Calculated properties

HSE06 gives the neutral point defect V$_{\mathrm{O}}$ (next to 2 B) in strontium borophosphate (SrBPO$_5$) [P3$_1$21] (calculated in a cell of 24 atoms) a theoretical widest DOS gap near the Fermi level E$_F$ of 6.041 eV and a theoretical gap between the highest occupied and lowest unoccupied levels of 6.041 eV.

r2SCAN predicts that the point defect As$_{\mathrm{Si}}$ (site 2 of 2) in 4H-carborundum (1 of 16 replaced) has a theoretical widest DOS gap near the Fermi level E$_F$ of 2.417 eV and a theoretical gap between the highest occupied and lowest unoccupied levels of 0.000 eV. In the lab, undoped SiC (4H polytype, P63mc) shows a band gap of 3.26 eV.